Simulation summary

When AlB2-type TbB2 is calculated with DFT (PBEsol), the formation energy from the elements is -0.66 eV/atom. We ran hybrid DFT (HSE06) on Cs4CrS4 in I-42m and found that its ρ is 3.499 g/cm³, its ⟨dNN⟩ is 2.770 Å, its length of lattice vector a is 7.037 Å, its c-axis length is 13.64 Å and its average distance between each S atom and its closest neighbour is 2.203 Å. When SrMoF6 in C2, No. 5 is calculated with MACE-MPA-0 (machine-learned potential), the average volume per atom is 18.2 Å^3/atom. We ran DFT (r2SCAN) on B substituting for Ge in clinopyroxene MgGeO3 in C2/c (1 in 8) and found that its ΔE_sub is 0.62 eV. We ran DFT (PBEsol) on In3PSb2 in Cm, No. 8 and found that its formation energy from the elements is -0.08 eV/atom. We ran HSEsol on the Ba2SrS3(10-10) surface in P-3m1, No. 164 (slab thickness = 3.8 Å) and found that its ionization energy is 4.04 eV. We ran DFT (PBEsol) on a Ga substitutional on Ge in Ag2GeS3 in Cmc2_1, No. 36 (sublattice concentration 1/6) and found that its ΔE_sub is -0.45 eV. When an As substitutional on Cu in CuMoO4-III (sublattice concentration 1/4) is calculated with PBEsol+DMFT (remark: not the ground state), the largest long-lived d-shell local moment in the paramagnetic state is 0.930 μB and the largest equal-time local magnetic moment of any d shell is 1.626 μB. We ran MS-PBEl on a neutral Se vacancy in La3SeO3 in R-3 (28-atom cell) and found that its calculated largest spacing between adjacent energy levels near the Fermi level is 2.139 eV and its calculated energy of the lowest unoccupied state relative to the highest occupied state is 0.270 eV. When the CsCuF3(101) surface in P4/mbm, No. 127 (slab thickness = 6.7 Å) is calculated with DFT (r2SCAN), the magnetic moment per atom is 0.20 μ_B/atom. When Ca2Ir2InSn3 in Cm, No. 8 is calculated with DFT (PBEsol), the elastic-constant Debye temperature TD is 257.7 K. Measurements on undoped TeO2 (P41212) find an optical gap of 3.5 eV. We ran hybrid DFT (HSE06) on a Li substitutional on Te in α-TeO2 in P4_12_12, No. 92 (dopant: Li, 12.5%) and found that its calculated largest spacing between adjacent energy levels near the Fermi level is 1.006 eV and its calculated energy of the lowest unoccupied state relative to the highest occupied state is 0.000 eV. When Ge substituting for Al (site 2 of 2) in Ga2Al3P5 in C2 (1 in 9) is calculated with DFT (r2SCAN), the calculated largest spacing between adjacent energy levels near the Fermi level is 1.870 eV and the calculated energy of the lowest unoccupied state relative to the highest occupied state is 0.000 eV. We ran EV93 on the La4N2O3(010) surface in C2/m, No. 12 (slab thickness = 3.7 Å) and found that its ionization energy is 2.51 eV. We ran hybrid DFT (HSE06) on the ZrCuAl(10-10) surface in P-62m, No. 189 (slab thickness = 11.3 Å) and found that its calculated electronic band gap is 0.00 eV. We ran rVV10 on Sc3Hf3MnTeSe in P-6 and found that its formation energy from the elements is -0.55 eV/atom. We ran DFT (PBEsol) on an Au substitutional on Cu in SrCuGe in P2_13, No. 198 (sublattice concentration 1/8) and found that its ΔE_sub is -0.71 eV. When YAl3B4O12 (R32) is measured, the optical gap is 7.5 eV (ultraviolet transmission cutoff). We ran DD-RSH-CAM on YAB (YAl3B4O12) and found that its calculated largest spacing between adjacent energy levels near the Fermi level is 9.850 eV and its calculated energy of the lowest unoccupied state relative to the highest occupied state is 9.850 eV. We ran DFT (r2SCAN) on Sc3CoAu2 in P4/mmm and found that its bulk elastic modulus is 110 GPa. We ran DFT (r2SCAN) on Ti2WNi in P4/mmm, No. 123 and found that its N(E) within ~0.2 eV of EF is 0.871 states/eV per atom and its mean Fermi velocity ⟨vF⟩ is 3.398 10⁵ m/s. We ran DFT (r2SCAN) on a Co substitutional on Si (site 5 of 13) in Sn3Si13 in Cm, No. 8 (sublattice concentration 1/26) (remark: doubtful) and found that its ΔE_sub is 1.61 eV. We ran DFT (PBEsol) on ZrRuIrRh in Pmmm and found that its average volume per atom is 15.0 Å^3/atom. When In substituting for Ca (site 3 of 3) in breyite (CaSiO3) in P-1 (1 in 6) is calculated with BLYP, the calculated largest spacing between adjacent energy levels near the Fermi level is 2.837 eV and the calculated energy of the lowest unoccupied state relative to the highest occupied state is 0.102 eV. When the (100) surface of In3Ga2As5 in C2 (14.0 Å film) is calculated with hybrid DFT (HSE06), the ionization energy is 4.72 eV.